First-principles data

LaAg2Al2 (I4/mmm) / GGA-PBEsol (remark: without LO-TO splitting) / highest optical phonon frequency at Γ 344 cm^-1
Sr6PtAg (Amm2) / GGA-PBEsol / cell volume per atom 38.2 Å3/atom
Ti4VMo3C4 (R3m) / r²SCAN / DOS within ~0.4 eV of EF 0.769 states/eV per atom
La2PdCuGe2 (P-6m2) / GGA-PBEsol (remark: doubtful: two programs disagree under PBEsol) / c-axis resistivity–mean free path product 105.3 10⁻¹⁶ Ω m²
KCuS (P63/mmc) / HSE / ΔEf -0.83 eV atom⁻¹
BaP3 (C2/m), (100) plane strained biaxially by +1% / PBEsol on HSE06 bands+SOC / μn (directional avg., T = 300 K) 68.39 cm²/Vs / mean mobility of electrons parallel to the strained plane at T = 300 K 82.29 cm²/Vs / μe,⊥(300 K) along the strain-plane normal 40.59 cm²/Vs / hole mobility μh at 300 K (averaged over directions) 25.41 cm²/Vs / μp (∥ strained plane, avg., 300 K) 30.90 cm²/Vs / hole mobility perpendicular to the strained plane at 300 K 14.44 cm²/Vs
RbHSe (P21/m) / EV93 / direction-averaged hole mass mh (harmonic mean) 1.159 mₑ
CrWF6 (R-3) / r²SCAN (remark: doubtful: it includes the strain energy of another functional's geometry) / ΔEf -2.63 eV atom⁻¹
BCl (P42/nmc), under 2 GPa pressure / rVV10 / minimum optical phonon frequency ω_min at the Γ point (imaginary modes negative) 21.71 cm^-1
ZnAlBS4 (I-4) / r²SCAN / ΔEf -0.91 eV atom⁻¹
BaCa2PAs (P4mm) / PET-MAD-S 1.6 (machine-learned potential) / arithmetic mean of the Voigt and Reuss shear moduli 16.94 GPa / polycrystalline Young's modulus (Hill) 42.56 GPa / c11 57.24 GPa / c12 9.31 GPa / c13 21.05 GPa / c33 44.23 GPa
PdSiGe (Pmn21) / GGA-PBEsol / DOS within ~0.2 eV of EF 0.342 states/eV per atom / arithmetic mean of the Voigt and Reuss shear moduli 50.65 GPa / polycrystalline Young's modulus (Hill) 134.3 GPa / Poisson's ratio (Voigt–Reuss–Hill average) 0.326 / longitudinal wave velocity of the polycrystalline aggregate 5.298 km/s / speed of sound (shear waves, polycrystal) 2.692 km/s
ScGaO2Se (P4mm) / r²SCAN / average high-frequency dielectric constant 5.623 / direction-averaged n(0) 2.371
CuPS3 (P42/mnm), under 6 GPa pressure / LDA / computed bandgap energy 0.70 eV [lab value: CuPS3 (P42/mnm) at ambient pressure: band gap 2.2 eV (298 K, UV-vis diffuse reflectance)]
Zr3HfZn4 (P4/mmm) / r²SCAN / ΔEf -0.30 eV atom⁻¹
MgCd2BeTe4 (Pm) / PET-MAD-S 1.6 (machine-learned potential) / minimum optical phonon frequency ω_min at the Γ point (imaginary modes negative) 29.55 cm^-1
Cs2AgPBr6 (Fm-3m) / GGA-PBEsol / cell volume per atom 30.3 Å3/atom
MgIn2P2 (P63/mmc) / PET-OMat-S (machine-learned potential) (remark: without LO-TO splitting) / highest optical phonon frequency at Γ 270 cm^-1
ScZr2N3 (P-3m1) / r²SCAN / DOS within ~0.2 eV of EF 0.258 states/eV per atom / arithmetic mean of the Voigt and Reuss shear moduli 168.0 GPa / polycrystalline Young's modulus (Hill) 410.2 GPa / c11 463.9 GPa / c12 130.2 GPa / c13 141.5 GPa
Si7C (Pmm2), +2.4% [010] uniaxial strain / HSE (remark: doubtful: the run may have ended in a false, metastable or unconverged electronic or spin state) / computed bandgap energy 0.00 eV
Mg2Ge2PSb3 (C2) / GGA-PBEsol / bulk modulus B0 48 GPa
In2Al3P4Sb (Cm) / GGA-PBEsol / me* 0.33 mₑ
Ba2As (I4/mmm) / HSE03 (remark: without LO-TO splitting) / highest optical phonon frequency at Γ 137 cm^-1
ZrTaSn (P4/nmm) / PET-MAD-S 1.6 (machine-learned potential) / minimum optical phonon frequency ω_min at the Γ point (imaginary modes negative) 70.98 cm^-1
anticotunnite Li2O, uniaxial [010] strain of +1%, laterally clamped / r²SCAN / static dielectric constant κ 13.4 [lab value: unstrained Li2O (Fm-3m): static permittivity 6 (at 7-15 GHz, before irradiation, microwave cavity perturbation)]
AgCd2AlSe4 (I-42m) / GGA-PBEsol (remark: without LO-TO splitting) / highest optical phonon frequency at Γ 341 cm^-1
Ag2NiO2 (R-3m) / PBEsol+SOC / DOS within ~0.2 eV of EF 0.522 states/eV per atom / maximum site-projected spin moment 0.406 Bohr magnetons / magnitude of the largest atomic orbital magnetic moment 0.028 Bohr magnetons
LaCuSnS3 (P21/m), (001) plane strained biaxially by +1% / r²SCANh / computed Eg^dir 2.356 eV
Tc2As3P5 (P1) / r²SCAN / direction-averaged hole mass mh (harmonic mean) 0.482 mₑ
Y2LuGaN (P4/mmm), in the Y2ScGaN lattice / r²SCAN+SOC / DOS within ~0.2 eV of EF 0.379 states/eV per atom
Ag2InGaO4 (R-3m), superlattice, 2/2 stacking / PET-OMAD-S+D3(BJ) (machine-learned potential) / cell volume per atom 13.0 Å3/atom
RbInS2 (I4/mcm) / optB88-vdW / me* 0.29 mₑ